Within r2SCAN+rVV10, Au4MgSc3 in R-3m is found to have a magnetization M of 0.0 Bohr magnetons per atom. CsCl-type LaZn in Pm-3m (element: Zn) was studied in PBEsol, harmonic, where its PBEsol frequency of the lowest zone-center optical mode (imaginary given as negative) equals 122 cm-1, its highest Γ-point phonon frequency without LO-TO splitting (PBEsol) equals 122 cm-1, its lowest cell-doubling zone-boundary phonon frequency from PBEsol (imaginary frequencies given as negative) equals -15 cm-1, its GGA-PBEsol frequency of the leading phonon instability (negative, 0 if absent) equals -15 cm-1 and its PBEsol highest phonon frequency ω_max equals 133 cm-1. Within r²SCAN, Pb3TeZr5 in P6_3/mcm is found to have a volumetric mass density of 9.55 g/cc, an energy relative to the most stable decomposition products of 35 meV/atom, a cohesive energy E_c of 4.85 eV/atom and a DOS at E_F of 0.29 per eV per atom. Within HSE06, Ga2C4As2N2H16Se7 in C2/c is found to have a calculated E_g (direct) of 3.01 eV. Within Boltzmann equation in PET-MAD, on a structure that the potential relaxed and DFT didn't, Ca2FP in Pmmn (temperature: 300, grain: 20) is found to have an orientationally averaged κ_ph at T = 300 K from the BTE with MLIP force constants of 5.62 W/(m·K), a largest eigenvalue of the κ_l tensor at 300 K (MLIP + BTE) of 6.67 W/(m·K), a LTC in the most thermally resistive direction at 300 K from the phonon Boltzmann equation with MLIP force constants of 4.75 W/(m·K), a κ_L anisotropy (max/min) at 300 K from the phonon BTE with an ML potential of 1.40, a κ_L,avg (300 K, isotopically pure, BTE, MLIP) of 5.67 W/(m·K) and a mode-averaged relative phonon linewidth ⟨Γ/ω⟩ (MLFF + BTE, 300 K) of 1.80 %. Within r²SCAN, Au4Cd in I4/m is found to have a magnetization M of 0.0 Bohr magnetons per atom. MnPd4 in I4/m was studied in r²SCAN, where its shear modulus of elasticity equals 54 GPa and its modulus of elasticity equals 146 GPa. Within Boltzmann equation in PET-MAD, on a structure that the potential relaxed and DFT didn't, Ag2O4SiZn in Pc (temperature: 300) is found to have a mode-averaged relative phonon linewidth ⟨Γ/ω⟩ (MLFF + BTE, 300 K) of 8.15 %. HoPtIn in P-62m was studied in r²SCAN, where its phonon-limited resistivity at 300 K along the most conductive direction (r2SCAN) equals 24.87 micro-ohm cm. OZr3 in R-3c was studied in r²SCAN, where its K_0 equals 140 GPa. Within r²SCAN, GaS6Y3 in R3 is found to have a calculated E_g (direct) of 2.19 eV. In experiments on GaS6Y3 (Cmc21), the band gap is 2.88 eV (powder, optical absorption edge). AgGa3P2Se2 in P-4m2 was studied in HSE06 with spin-orbit coupling where it matters, at 300 K, where its hole density-of-states effective mass (HSE06) equals 0.80 m_0. Within Boltzmann equation in the hybrid HSE06, AlCNSi in Pmn2_1 (temperature: 300, grain: 20) is found to have a mean phonon thermal conductivity at 300 K from Boltzmann transport with the HSE06 hybrid functional of 264.14 W/(m·K), a phonon thermal conductivity κ_ph in the direction where it is lowest, from the Boltzmann equation with HSE06 at 300 K of 241.90 W/(m·K), a κ_ph anisotropy ratio (max/min, 300 K, HSE06-BTE) of 1.26, a mean frequency-normalised phonon linewidth at 300 K from HSE06 Boltzmann transport of 0.18 %, a relative weight of the Wigner coherence term in κ_lat at 300 K (BTE with the HSE06 hybrid functional) of 0.04 % and an average lattice thermal conductivity at 300 K for a grain size of 20 nm (HSE06) of 28.0 W/(m·K). Within MPB, on r2SCAN, GeO8Ti3 in C222 (gap: own) is found to have a lower wavelength bound of a waveguide's anomalous-dispersion regime of 788 nm. Mg3ZnTe4 in P-43m was studied in r²SCAN, where its atomic volume equals 32 Å³/atom. As4Si3 in P-43m was studied in r2SCAN's bands fitted to HSE06's (with spin-orbit coupling), where its HSE06+SOC band gap of the bands used equals 0.88 eV. BaGa2Se6Si in P1 was studied in perturbation theory (r2SCAN), where its clamped-ion permittivity ε_∞ used for AMSET transport calculations equals 6.2. Within r²SCAN, a BBeW2(111) slab in Amm2 is found to have a surface energy γ of 3.2 J/m^2. Within perturbation theory (r2SCAN), Bi2ClS4Sc in C2/m is found to have a clamped-ion permittivity ε_∞ used for AMSET transport calculations of 8.6. NaCl-type zirconium monoarsenide was studied in r²SCAN, where its electrical resistivity due to phonon scattering at 300 K in the direction of highest conductivity (r²SCAN plus any spin-orbit coupling correction) equals 41.07 micro-ohm cm. Cu2NbNi5 in I4/mmm was studied in r²SCAN, where its volumetric mass density equals 9.30 g/cc, its energy relative to the most stable decomposition products equals 29 meV/atom, its cohesive energy E_c equals 4.78 eV/atom and its DOS at E_F equals 0.43 per eV per atom. Within r²SCAN, a L10 manganese aluminum(100) slab is found to have a workfunction of 4.1 eV. Within r²SCAN, an AsGeMo(20-1) slab in C2/m is found to have a workfunction of 4.6 eV. B2BaBe2O6 in Fddd was studied in r²SCAN, where its K_0 equals 95 GPa.